DFT results

Crystal; Space group; Case; Method; Remark; Result; measured
B2 CoAl; Pm-3m; -; DFT (LDA); -; "N(E) within ~0.2 eV of E_F 0.423 states/eV per atom; average v_F 2.991 10⁵ m/s"; -
MnNi2Au; Pmm2; -; DFT-r2SCAN; -; "N(E) within ~0.2 eV of E_F 0.700 states/eV per atom; average v_F 3.223 10⁵ m/s; spin polarization around the Fermi energy -59.47 %; maximum site-projected spin moment 3.879 μB"; -
Ni2AlAs; Pmn21; -; DFT-r2SCAN; -; N(E) within ~0.2 eV of E_F 0.294 states/eV per atom; -
Fe₃SnGe; R3m, No. 160; (0001) in-plane biaxial strain of -2.25%; DFT-r2SCAN; -; "N(E) within ~0.2 eV of E_F 0.562 states/eV per atom; spin polarization around the Fermi energy -31.06 %; maximum site-projected spin moment 2.484 μB"; -
dhcp palladium; P6₃/mmc, No. 194; -; revPBE; -; "N(E) within ~0.2 eV of E_F 2.152 states/eV per atom; average v_F 2.367 10⁵ m/s"; -
NiFe; C2/m, No. 12; -3% uniaxial deformation along [010]; DFT-PBE; -; "N(E) within ~0.2 eV of E_F 0.969 states/eV per atom; average v_F 2.709 10⁵ m/s; spin polarization around the Fermi energy -60.97 %; maximum site-projected spin moment 2.584 μB; strain energy per atom 9.125 meV atom⁻¹; uniaxial stress σ (positive in tension) -8.735 GPa"; unstrained NiFe (alloy, Fm-3m): ordered moment 2.6 μB (for Fe, neutron diffuse scattering)
tantalum disulfide; -; two-dimensional structure; DFT-r2SCAN; -; "N(E) within ~0.2 eV of E_F 0.512 states/eV per atom; mean in-plane stiffness (2D Young's modulus) 97.34 N/m"; -
VTi₂ZrN₄; P2/m, No. 10; (010) in-plane biaxial strain of -2%; DFT-PBEsol; -; "N(E) within ~0.2 eV of E_F 0.462 states/eV per atom; spin polarization around the Fermi energy 1.28 %; maximum site-projected spin moment 0.370 μB; strain energy per atom 14.59 meV atom⁻¹; mean biaxial stress (tension positive) -11.98 GPa"; -
Fe; Fm-3m; -; DFT (LDA); doubtful; "N(E) within ~0.2 eV of E_F 1.605 states/eV per atom; average v_F 3.806 10⁵ m/s"; -
SrCaPI; P4/mmm, No. 123; -; DFT-PBEsol; -; "N(E) within ~0.2 eV of E_F 0.142 states/eV per atom; modulus of rigidity (Hill average) 23.59 GPa; polycrystalline Young's modulus (Hill) 59.02 GPa; elastic stiffness coefficient c11 61.92 GPa; elastic stiffness coefficient c12 34.05 GPa; elastic stiffness coefficient c13 10.73 GPa"; -
SiPb; I4̄m2, No. 119; -; DFT-r2SCAN; -; N(E) within ~0.2 eV of E_F 0.445 states/eV per atom; -
hafnium monoboride; Fm3̄m, No. 225; lattice fixed to that of HfC; DFT-PBEsol; -; "N(E) within ~0.2 eV of E_F 0.477 states/eV per atom; average v_F 7.405 10⁵ m/s; Drude plasma energy ħω_p averaged over directions 7.651 eV; orientation-averaged ρλ product 6.445 10⁻¹⁶ Ω m²"; -
Ta₂WMo₂; Fmmm, No. 69; (001) in-plane biaxial strain of -1.5%; DFT-PBE; -; N(E) within ~0.2 eV of E_F 0.529 states/eV per atom; -
TiSi2-type titanium digermanide; -; (001) in-plane biaxial strain of -2.25%; DFT (LDA); -; N(E) within ~0.2 eV of E_F 0.381 states/eV per atom; -
LiCu2; P-3m1; on the lattice of LiAg2; PBEsol+D3(BJ); -; "N(E) within ~0.2 eV of E_F 0.358 states/eV per atom; average v_F 8.752 10⁵ m/s"; -
HfZr₂CN₂; P3m1, No. 156; (112̄0) in-plane biaxial strain of -2%; DFT-PBE; -; "N(E) within ~0.2 eV of E_F 0.284 states/eV per atom; strain energy per atom 16.57 meV atom⁻¹; mean biaxial stress (tension positive) -11.04 GPa"; -